Computed values

formula & space group & system & experimental value & theory & remark & result \\
\hline
Al6Fe & Cmcm & Na-for-Al substitution (site 2 of 3), sublattice concentration 1/24 & - & r²SCAN+rVV10 & - & near-Fermi-level density of states (DOS, window half-width ≈ 0.4 eV) 0.281 states/eV per atom \\
Ca4LiB3N6 & Im-3m & Ge-for-B substitution, sublattice concentration 1/6 & - & r2SCAN & - & lattice parameter along the a axis 7.200 Å; mean dopant–neighbour distance over the 2 closest atoms 1.726 Å; relative change in mean atomic volume 4.437 % \\
tellurium & Pm-3m & - & Te (P3221): volume 33.77 Å³/atom (diffraction) & r²SCAN+D3(BJ)+SOC & - & V/N 32 Å³/atom \\
Ta5VCN5 & P3m1 & - & - & r²SCAN+rVV10+SOC & - & near-Fermi-level density of states (DOS, window half-width ≈ 0.4 eV) 0.283 states/eV per atom \\
vanadyl difluoride & Pnn2 & Cl-for-O substitution, sublattice concentration 1/8 & - & r2SCAN & - & lattice parameter along the a axis 5.385 Å; lattice constant b 7.408 Å; lattice parameter c 5.202 Å; mean dopant–nearest-neighbour distance 2.318 Å; relative change in mean atomic volume 0.757 % \\
RhCu3Co4Hf8 & I4/mmm & - & - & PET-OMat-S (machine-learned potential) & - & B0 142 GPa \\
BaRh2GaAs & I4mm & (100) surface, 4.2 Å film & - & r2SCAN & - & electron work function 4.4 eV \\
Sn2WMo2S10 & Cm & - & - & HSE06+D3 & - & calculated bandgap energy 0.8 eV \\
D019 InTi3 & P63/mmc & Sn-for-In substitution, sublattice concentration 1/6 & - & MS-B86bl & - & near-Fermi-level density of states (DOS, window half-width ≈ 0.4 eV) 1.121 states/eV per atom \\
Pd4PtFe5 & P4/mmm & - & - & PBEsol & - & near-Fermi-level density of states (DOS, window half-width ≈ 0.4 eV) 0.740 states/eV per atom; near-EF spin polarization -52.28 %; largest on-site spin moment 2.959 Bohr magnetons \\
PdAu5InSb & Amm2 & - & - & MACE-MPA-0 (machine-learned potential) & - & polycrystalline transverse sound velocity 0.889 km s⁻¹; Debye characteristic temperature from elastic data 113.0 K \\
HgAg2SiSe3Te & Cm & (010) surface plane, 4.2 Å thick film & - & HSE06 & - & calculated bandgap energy 2.3 eV \\
Sn3Sc10Sb3 & P31m & In-for-Sb substitution, sublattice concentration 1/9 & - & rev-vdW-DF2 & doubtful: it includes the strain energy of another functional's geometry & energy of substitution 1.2 eV \\
CdMg2Se2Te & Cmc21 & (100) surface plane, 19.6 Å thick film & - & HSE06 & - & conduction band minimum below the vacuum level 3.4 eV \\
ordered VW0.5Mo0.5Si4 & P2/m & Bi-for-Si substitution (next to 1 Mo, 5 Si, 2 V and 2 W), sublattice concentration 1/16 & - & AM05 & doubtful: it includes the strain energy of another functional's geometry & energy of substitution 3.8 eV \\
Fe2UCSi & Cmcm & (100) surface plane, 7.3 Å thick film & - & PBEsol & - & near-Fermi-level density of states (DOS, window half-width ≈ 0.2 eV) 1.334 states/eV per atom; near-EF spin polarization 30.71 %; largest on-site spin moment 1.615 Bohr magnetons \\